According to PBEsol, 51R-SiC (ε<sub>biax</sub> = -1% in the (0001) plane) has an E<sub>strain</sub> of 4.116 meV/atom and an average in-plane stress (σ<sub>xx</sub> + σ<sub>yy</sub>)/2 (tensile > 0) of -6.234 GPa.

According to PBEsol, CrB-type CaSi has a near-Fermi-level density of states (DOS, window half-width ≈ 0.2 eV) of 0.452 states/eV per atom and an average Fermi velocity of 3.403 10⁵ m/s.

At the GLLB-SC level, AlBN<sub>2</sub> (Pmmn) shows a computed band gap of 5.8 eV.

At the PBEsol level, Mo2GaC MAX phase (P63/mmc) (+0.75% biaxial strain in the (0001) plane) shows an atomic volume of 13 Å3/atom.

At the PBE+D3(BJ) level, ScNbSe<sub>4</sub> (P-6m2) (ε<sub>biax</sub> = -1.2% in the (0001) plane) shows a lattice parameter a of 3.414 Å, a cell length c of 12.95 Å, a ρ of 5.766 g/cc, an average nearest-neighbor distance of 2.637 Å, a shortest Sc–neighbor distance in the first coordination shell of 2.681 Å and a first-shell Sc bond distance (max.) of 2.681 Å.

At the LDA (VWN) level, YRu<sub>2</sub>P<sub>2</sub> (I4/mmm) shows a computed band gap of 0.0 eV.

According to PBEsol, CdIn<sub>2</sub>S<sub>4</sub> (Fmm2) has a configurational energy (I-4 ordering taken as zero) of 1.698 meV/atom.

At the PBE level, LaLuH<sub>6</sub> (R-3m) shows an atomic volume of 9 Å3/atom.

Measurements on unstrained W0.5Mo0.5Se2 (alloy, P63/mmc) find a smallest direct gap of 1.56 eV (optical absorption at room temperature). According to rev-vdW-DF2, ordered W<sub>0.5</sub>Mo<sub>0.5</sub>Se<sub>2</sub> (P-6m2) (ε<sub>biax</sub> = +1% in the (0001) plane) has a computed smallest valence-to-conduction band gap at the same k-point of 1.239 eV.

According to optB88-vdW, ordered Hf<sub>0.375</sub>Zr<sub>0.625</sub>N (P-6m2) (P-6m2 site ordering, fraction of unlike pairs = 38%) has a computed band gap of 0.0 eV.

According to r2SCAN+rVV10, MnZnS2 (Cm) (+1% biaxial strain in the (001) plane, other dimensions held) has a maximum local spin moment of 4.116 Bohr magnetons.

According to PBE+D3, CaGa4O7 (C2/c) (+2% biaxial strain in the (001) plane) (remark: doubtful) has a hole eff. mass (directional harmonic avg.) of 1.717 m0.

According to CHGNet 0.3.0+D3(BJ) (machine-learned potential), Ce<sub>2</sub>HfO<sub>6</sub> (P-3m1) has an atomic volume of 12 Å3/atom.

Experiment gives unstrained NbTe2 (C2/m) a band gap of 0 eV (a metal, no gap). According to r2SCAN+D3(BJ), monoclinic NbTe2 (C2/m) (+0.8% biaxial strain in the (001) plane) has a computed band gap of 0.0 eV.

According to PBE, Na<sub>2</sub>Ca<sub>6</sub>BiSbO<sub>12</sub> (R-3) has an atomic volume of 14 Å3/atom.

According to PBE, InAgO (F-43m) has a ρ of 7.638 g/cc, an average nearest-neighbor distance of 2.564 Å, a lattice parameter a of 5.921 Å and an In-site bond length averaged over the 4 nearest neighbours of 2.564 Å.

According to PBE, ordered ZnS<sub>0.25</sub>Se<sub>0.375</sub>Te<sub>0.375</sub> (Pm) (ε<sub>biax</sub> = -3% in the (001) plane) has an electron effective mass of 0.10 m0.

According to PBE, LiNbSO (Pmm2) (uniaxial strain ε = -0.8% along [100]) has an atomic volume of 15 Å3/atom.

At the r²SCAN level, Ti<sub>2</sub>Si<sub>3</sub>C<sub>5</sub> (P3m1) (under 4 GPa) shows a computed band gap of 1.4 eV.

According to SevenNet-0+D3(BJ) (machine-learned potential), ordered Hf<sub>0.25</sub>Zr<sub>0.75</sub>O<sub>2</sub> (P-42m) has an atomic volume of 11 Å3/atom.

At the PBE level, Zn2GeSiN4 (P21) shows a computed band gap of 2.5 eV.

According to PBE, Zr3NbNi2 (Fd-3m) has a formation enthalpy of -0.2 eV atom⁻¹.

According to MACE-MPA-0+D3(BJ) (machine-learned potential), Mg2Hg4Se3Te3 (P3m1) has a second-order elastic constant C<sub>44</sub> of 10.85 GPa.

At the r2SCAN+D3(BJ) level, ordered Ga<sub>0.5</sub>Al<sub>0.5</sub>Sb (P3m1) shows a computed band gap of 0.6 eV.